Simulation summary

When an ultrathin sheet of 1T'-molybdenum(IV) telluride (1 monolayer) is calculated with PBE+D3(BJ), the work function is 4.42 eV. Measurements on MoTe2 (1T' (monoclinic), P21/m) find a work function of 4.5 eV (film, UPS).

When the (1 0 1) surface of tetragonal CuO (copper monoxide) (space group #131) (5.1-Å-thick slab) is calculated with DFT (PBE), the work function is 5.57 eV. Experiment gives CuO (C2/c) a work function of 5.34 eV (photoelectric threshold of semiconductor, surface possibly not fully clean).

We ran DFT (PBEsol) on a neutral vacancy on the O sublattice in a sheet of IrO2 (iridium(IV) oxide) (calculated in a cell of 36 atoms) (remark: doubtful) and found that its work function is 6.34 eV.

We ran hybrid DFT (HSE06) on a neutral Ga vacancy in a sheet of GaSe (36-atom cell) (remark: doubtful) and found that its work function is 5.99 eV.

We ran r²SCAN+rVV10 on a sheet of TaRhTe2S2 and found that its work function is 4.77 eV.

We ran DFT (LDA) on an ultrathin sheet of Al2GeI2 and found that its work function is 4.77 eV.

When the (110) surface of L10 CoNi (space group P4/mmm) (3.4 Å film) is calculated with DFT (PBEsol), the work function is 4.93 eV.

When monoclinic Sc4AlN5 (1 0 0) (space group #12) (9.0-Å-thick slab) is calculated with DFT (r2SCAN), the work function is 3.39 eV.

We ran DFT (PBEsol) on trigonal CoNiAs2 (10-10) (space group #164) (9.4-Å-thick slab) and found that its work function is 4.93 eV.

When tetragonal Ti3Pt2NiGe3 (1 0 0) (space group #119) (6.2-Å-thick slab) is calculated with DFT (r2SCAN), the work function is 4.43 eV.

When an ultrathin sheet of 4Hb-tantalum(IV) selenide (thickness of 5 layers) is calculated with PBE+D3(BJ), the work function is 4.70 eV.

When the (110) surface of Li2AuSn (space group F-43m) (4.6 Å film) is calculated with PBE+D3, the work function is 3.71 eV.